Computed values

Bi2O4Zn (P42/mbc, No. 135)
functional: r2SCANh
remark: without LO-TO splitting
highest-frequency Γ mode without LO–TO splitting: 715 1/cm

Os3RuTi4 (P4/mmm, No. 123)
functional: r2SCAN
net magnetic moment μ: 0.00 μ_B/atom

Nb3MoC3H (P4/mmm)
functional: r2SCAN
ρ: 7.96 g/cm3
energy relative to competing phases: 108 meV/atom
cohesive energy per atom: 6.68 eV per atom
density of states at the Fermi level: 0.35 per eV per atom

CrGeTa (P-62m, No. 189)
functional: PBEsol
net magnetic moment μ: 0.00 μ_B/atom

Nb6Si5 (031) (Ibam, No. 72)
functional: r2SCAN
work function: 4.02 eV

Ba6Hf5O18Ti (Cmmm, No. 65)
functional: r2SCAN, of the electrons alone, at long wavelengths
linear birefringence: 0.001
n: 2.135

Al2O3 (Cmcm, No. 63)
functional: r2SCAN
ρ: 3.12 g/cm3
cohesive energy per atom: 6.39 eV per atom
experimental value: Al2O3 (R-3c): density 3.9 g/cm³ (Dupont fibre); Al2O3 (phase not stated): cohesive energy 3060 kJ/mol (enthalpy of atomization)

Ga2Li (Cmmm, No. 65)
functional: r2SCAN
ρ: 5.11 g/cm3
energy relative to competing phases: 91 meV/atom
density of states at the Fermi level: 0.27 per eV per atom

C4Sc3 (110) (P4/mmm, No. 123)
functional: r2SCAN
work function: 2.92 eV

MnF2 (Pbcn), (111) surface
functional: r2SCAN
ionisation energy: 5.58 eV

LuTe3 (Cmcm, No. 63)
functional: r2SCAN+rVV10
energy relative to competing phases: 30 meV/atom

AuRb (Fm-3m, No. 225)
functional: HSE06 with spin-orbit coupling where it matters, at 300 K
hole density-of-states effective mass (HSE06): 4.02 m₀

AgBiS2 (P3121, No. 152)
functional: r2SCAN
ρ: 6.79 g/cm3
energy relative to competing phases: -2 meV/atom
cohesive energy per atom: 3.09 eV per atom
experimental value: AgBiS2 (phase not stated): density 7.02 g/cm³ (300 K, X-ray density)

Sb2SnTe4 (P2/m, No. 10)
functional: r2SCAN+rVV10
mean atomic volume: 33.4 Å3/atom
experimental value: Sb2SnTe4 (R-3m): volume 31.94 Å³/atom (diffraction)

NiPb2 (P42/mnm, No. 136)
functional: PBEsol
formation enthalpy: 0.10 eV per atom

Hf4Pd3Se (Amm2, No. 38)
functional: r2SCAN
mean atomic volume: 18.5 Å3/atom

SrSi2 (P63/mmc)
functional: r2SCAN
calculated band-gap energy: 0.00 eV
experimental value: SrSi2 (P4132): band gap 0.04 eV (infrared optical conductivity)

LaPtSi2 (Cmcm)
functional: r2SCAN
formation enthalpy: -1.10 eV per atom

SnTe (Pnma, No. 62), temperature: 300
functional: r2SCAN+rVV10
r2SCAN Boltzmann-transport lattice thermal conductivity κl along the best-conducting direction at 300 K: 2.11 W/(m·K)
average LTC at 300 K excluding isotope scattering, from r2SCAN Boltzmann transport calculations: 1.40 W/(m·K)
fractional four-phonon contribution to the inverse lifetime of heat-carrying phonons at 300 K from Boltzmann transport theory at the r2SCAN level: 24.0 %
Λ at κ_cum/κL = 0.5 (r2SCAN phonon BTE, 300 K): 9.8 nm
aa component of the lattice thermal conductivity tensor at 300 K (BTE with r2SCAN force constants): 0.68 W/(m·K)
κph(300 K) parallel to b from the Peierls–Boltzmann equation at the r²SCAN level: 2.11 W/(m·K)
experimental value: SnTe (Fm-3m): thermal conductivity 9.1 W/(m K) (300 K)

Li3Lu3Pb2Te8 (R-3m, No. 166)
functional: HSE06
calculated band-gap energy: 1.77 eV

BiHgSbS4 (C2/m)
functional: DD-r2SCANH with spin-orbit coupling
calculated band-gap energy: 1.58 eV

N3TiV5 (Cm, No. 8)
functional: r2SCAN
net magnetic moment μ: 0.00 μ_B/atom

Ba5Pd4S2 (Immm, No. 71)
functional: PBEsol
mean atomic volume: 29.2 Å3/atom

Ag3Bi2NaNi4O24V6 (I212121, No. 24)
functional: Boltzmann equation in r2SCAN+U
remark: without scattering by spins
κL,max/κL,min at 300 K from the r²SCAN+U phonon BTE: 1.06
minimum over directions of the lattice thermal conductivity κl at 300 K from Boltzmann transport using r2SCAN with a Hubbard U correction: 1.04 W/(m·K)
r2SCAN+U BTE lattice thermal conductivity κ_lat at 300 K, averaged over x, y and z: 1.08 W/(m·K)

WO3 (P31m)
functional: r2SCAN
mean atomic volume: 15.1 Å3/atom
experimental value: WO3 (P21/c): volume 13.22 Å³/atom (diffraction)

CuO4Ru2 (Fd-3m, No. 227), double counting: following, bands: r2scan, kelvin: 600
functional: r2SCAN+DMFT at 600 K
change in resistivity ρ on lowering the assumed scattering rate from Γ to Γ/10: 42 %
electronic contribution to the thermal conductivity of the paramagnetic phase at 600 K (DMFT): 5.2 W/(m·K)

CoFeNi6 (Fm-3m, No. 225)
functional: r2SCAN
largest local moment: 3.19 μ_B
spontaneous magnetization: 1.29 T
magnitude of the spin polarization at the Fermi level: 67 %
energetic preference for ferromagnetism over the lowest-lying alternative ordering: 17 meV per magnetic atom

Ga2PSb (I-42d, No. 122)
functional: HSE06
calculated min. direct gap: 1.71 eV

N2ScTi (R-3m, No. 166), spin-orbit: if heavy
functional: r2SCAN
r2SCAN square-wire resistivity ρ (w = 8 nm, T = 300 K, any SOC correction included): 28.8 micro-ohm cm
ρph(300 K) × density: 74.4 μΩ cm g/cm³

NiS (Pm-3m)
functional: a learned potential, quasi-harmonic to first order, on a structure that the potential relaxed and DFT didn't
average linear thermal expansion coefficient at 300 K (machine-learning potential): 9.8 ppm/K
average linear CTE (300–1000 K, MLIP): 10.9 ppm/K
average Grüneisen parameter at 300 K from a machine-learning potential: 1.19
(∂P/∂T)_V at 300 K from a machine-learned interatomic potential: 3.00 MPa/K
linear thermal expansion coefficient along the a axis at 300 K from a machine-learning potential: 9.8 ppm/K
MLIP-predicted axial thermal expansion coefficient αb at 300 K: 9.8 ppm/K
experimental value: NiS (R3m): linear thermal expansion coefficient 14.5 10⁻⁶/K (295 K)

TiO2 (P-31m), (2-1-12) surface
functional: r2SCAN
E_surf: 0.94 J/m²
experimental value: TiO2 (rutile, P42/mnm): mean surface energy 2.2 J/m² (surface enthalpy)

HfNbV4 (F-43m, No. 216)
functional: r2SCAN
ρ: 8.43 g/cm3
cohesive energy per atom: 5.24 eV per atom
density of states at the Fermi level: 1.456 per eV per atom